Simulation summary

CuGeS5Sb2 (space group P3m1, no. 156), +1% (0001) biaxial strain
functional: LDA (VWN)
density of electronic states g(E) within roughly 0.2 eV on either side of the Fermi level: 0.470 states/eV per atom

Ta2NbSi6 (space group C222)
functional: BLYP
density of electronic states g(E) within roughly 0.2 eV on either side of the Fermi level: 0.367 states/eV per atom

FeB-type titanium monosilicide (space group Pnma, no. 62), +3% biaxial strain parallel to (010), zero out-of-plane strain
functional: PBE
density of electronic states g(E) within roughly 0.2 eV on either side of the Fermi level: 0.351 states/eV per atom

Al-Cu compound AlCu (space group P-6m2, no. 187), lattice fixed to that of TiCu
functional: LDA (VWN)
density of electronic states g(E) within roughly 0.2 eV on either side of the Fermi level: 0.291 states/eV per atom
mean Fermi speed: 9.423 10⁵ m/s

tantalum niobium selenide (TaNbSe5) (space group I4mm, no. 107)
functional: WC
density of electronic states g(E) within roughly 0.2 eV on either side of the Fermi level: 0.533 states/eV per atom

lead zinc selenide (PbZnSe2) (space group R-3m, no. 166), under 1 GPa
functional: LDA
density of electronic states g(E) within roughly 0.2 eV on either side of the Fermi level: 0.060 states/eV per atom

osmium technetium oxide (OsTcO6) (space group P4/mmm, no. 123), under 16 GPa
functional: PBEsol
density of electronic states g(E) within roughly 0.2 eV on either side of the Fermi level: 0.270 states/eV per atom

TiAl3 (titanium trialuminide) (space group Pmm2, no. 25)
functional: PBEsol
density of electronic states g(E) within roughly 0.2 eV on either side of the Fermi level: 0.663 states/eV per atom
modulus of rigidity (Hill average): 67.12 GPa
Young's modulus E in the Hill approximation: 165.8 GPa
relative total energy (I4/mmm phase taken as zero): 159.9 meV atom⁻¹
Poisson's ratio (Hill): 0.235
vL (polycrystal): 7.590 km/s
expt.: TiAl3 (tI8, I4/mmm): shear modulus = 93 GPa (polycrystal, average of single-crystal constants), Young's modulus = 215.7 GPa (polycrystal, average of single-crystal constants); TiAl3 (I4/mmm): Poisson's ratio = 0.196 (ultrasonic pulse echo)

niobium tungsten selenide (NbWSe4) (space group P-6m2, no. 187)
functional: r2SCAN+rVV10
density of electronic states g(E) within roughly 0.2 eV on either side of the Fermi level: 0.463 states/eV per atom

AsBiGa2 (space group P-4m2, no. 115), under 1 GPa
functional: PBEsol
density of electronic states g(E) within roughly 0.2 eV on either side of the Fermi level: 0.407 states/eV per atom
mean Fermi speed: 10.23 10⁵ m/s

Ag-Cu-In compound Ag3CuIn4 (space group Pmm2, no. 25), -0.75% (001) biaxial strain
functional: r2SCAN
density of electronic states g(E) within roughly 0.2 eV on either side of the Fermi level: 0.321 states/eV per atom
total energy per atom referenced to zero strain: 0.905 meV atom⁻¹
⟨σ∥⟩ (tension positive): -0.683 GPa

SSeSn (space group R3m, no. 160), lattice fixed to that of MoSSe
functional: PBE+D3(BJ)
density of electronic states g(E) within roughly 0.2 eV on either side of the Fermi level: 0.564 states/eV per atom
mean Fermi speed: 7.522 10⁵ m/s

lutetium ruthenium silicide (LuRu2Si2) (space group I4/mmm, no. 139)
functional: PBE
density of electronic states g(E) within roughly 0.2 eV on either side of the Fermi level: 0.503 states/eV per atom

Cd2SeTe (space group R-3m)
functional: PBE
density of electronic states g(E) within roughly 0.2 eV on either side of the Fermi level: 0.311 states/eV per atom
mean Fermi speed: 4.469 10⁵ m/s

IPdPtSb (space group P3m1, no. 156)
functional: PBE
remark: doubtful: it relaxed to a cell whose proportions differ from the given one's by over 8%
density of electronic states g(E) within roughly 0.2 eV on either side of the Fermi level: 0.393 states/eV per atom
mean Fermi speed: 4.995 10⁵ m/s

BBiInP (space group Pmm2, no. 25)
functional: revTPSS
density of electronic states g(E) within roughly 0.2 eV on either side of the Fermi level: 0.470 states/eV per atom
mean Fermi speed: 6.781 10⁵ m/s

CsCl-type RuTi
functional: PBEsol
density of electronic states g(E) within roughly 0.2 eV on either side of the Fermi level: 0.267 states/eV per atom
mean Fermi speed: 6.652 10⁵ m/s
modulus of rigidity (Hill average): 115.7 GPa
Young's modulus E in the Hill approximation: 298.1 GPa
single-crystal elastic constant C11: 447.8 GPa
single-crystal elastic constant C12: 127.7 GPa

CoTe (cobalt monotelluride) (space group P6_3/mmc, no. 194)
functional: LDA
remark: doubtful
density of electronic states g(E) within roughly 0.2 eV on either side of the Fermi level: 0.836 states/eV per atom
mean Fermi speed: 3.210 10⁵ m/s

Pd-Co-Ni compound PdCoNi6 (space group R-3m, no. 166), under 20 GPa
functional: vdW-DF-C09
density of electronic states g(E) within roughly 0.2 eV on either side of the Fermi level: 1.538 states/eV per atom
spin polarisation of the electronic states near the Fermi level: -54.43 %
maximum site-projected spin moment: 1.768 μB

lutetium niobium selenide (LuNbSe4) (space group P-6m2, no. 187), -1% (0001) biaxial strain
functional: r2SCAN+D3(BJ)
density of electronic states g(E) within roughly 0.2 eV on either side of the Fermi level: 1.005 states/eV per atom

niobium tin molybdenum sulfide (Nb2SnMoS8), free-standing 2D crystal, uniaxially strained by +0.8% along a shortest lattice vector
functional: PBE
density of electronic states g(E) within roughly 0.2 eV on either side of the Fermi level: 0.404 states/eV per atom
total energy per atom referenced to zero strain: 0.393 meV atom⁻¹
σ2D (uniaxial, tensile positive): 0.504 N/m

Fe2PtNi (space group I4/mmm)
functional: PBE
density of electronic states g(E) within roughly 0.2 eV on either side of the Fermi level: 0.625 states/eV per atom
mean Fermi speed: 4.353 10⁵ m/s
spin polarisation of the electronic states near the Fermi level: -47.24 %
maximum site-projected spin moment: 2.789 μB

In3NTe3 (space group P-62m)
functional: r2SCAN
density of electronic states g(E) within roughly 0.2 eV on either side of the Fermi level: 0.450 states/eV per atom

Ga-Zr compound GaZr (space group P-6m2, no. 187)
functional: PBE
density of electronic states g(E) within roughly 0.2 eV on either side of the Fermi level: 1.218 states/eV per atom
mean Fermi speed: 3.285 10⁵ m/s

In2Al2PAs3 (space group R3m), -2.4% biaxial strain in the (11-20) plane
functional: PBEsol
density of electronic states g(E) within roughly 0.2 eV on either side of the Fermi level: 0.422 states/eV per atom
total energy per atom referenced to zero strain: 8.185 meV atom⁻¹
⟨σ∥⟩ (tension positive): -2.861 GPa

GeNi2Si (space group Pmc2_1, no. 26)
functional: PBE
density of electronic states g(E) within roughly 0.2 eV on either side of the Fermi level: 0.279 states/eV per atom

CGeSn2 (space group Pmm2, no. 25)
functional: TPSS
density of electronic states g(E) within roughly 0.2 eV on either side of the Fermi level: 0.299 states/eV per atom
mean Fermi speed: 7.447 10⁵ m/s

nickel platinum telluride (NiPtTe2) (space group P-3m1, no. 164), lattice fixed to that of PdPtTe2
functional: PBEsol
density of electronic states g(E) within roughly 0.2 eV on either side of the Fermi level: 0.680 states/eV per atom
mean Fermi speed: 4.719 10⁵ m/s

Ni5Al3 (space group Cmmm), -3% biaxial strain in the (001) plane, other dimensions held
functional: PBE
remark: doubtful: the k-mesh, or the interpolation on it, may be too coarse
density of electronic states g(E) within roughly 0.2 eV on either side of the Fermi level: 0.460 states/eV per atom

TiWAl6 (space group P4/mmm), -0.8% biaxial strain in the (001) plane
functional: WC
density of electronic states g(E) within roughly 0.2 eV on either side of the Fermi level: 0.338 states/eV per atom

SiSI2 (space group C2/m), -3% uniaxial strain along [010]
functional: rVV10
density of electronic states g(E) within roughly 0.2 eV on either side of the Fermi level: 0.368 states/eV per atom
total energy per atom referenced to zero strain: 5.441 meV atom⁻¹
σ (uniaxial, tension positive): -1.849 GPa

KYCrO3 (space group Imm2)
functional: PBE
remark: not the ground state
density of electronic states g(E) within roughly 0.2 eV on either side of the Fermi level: 0.366 states/eV per atom
spin polarisation of the electronic states near the Fermi level: 67.90 %
maximum site-projected spin moment: 3.093 μB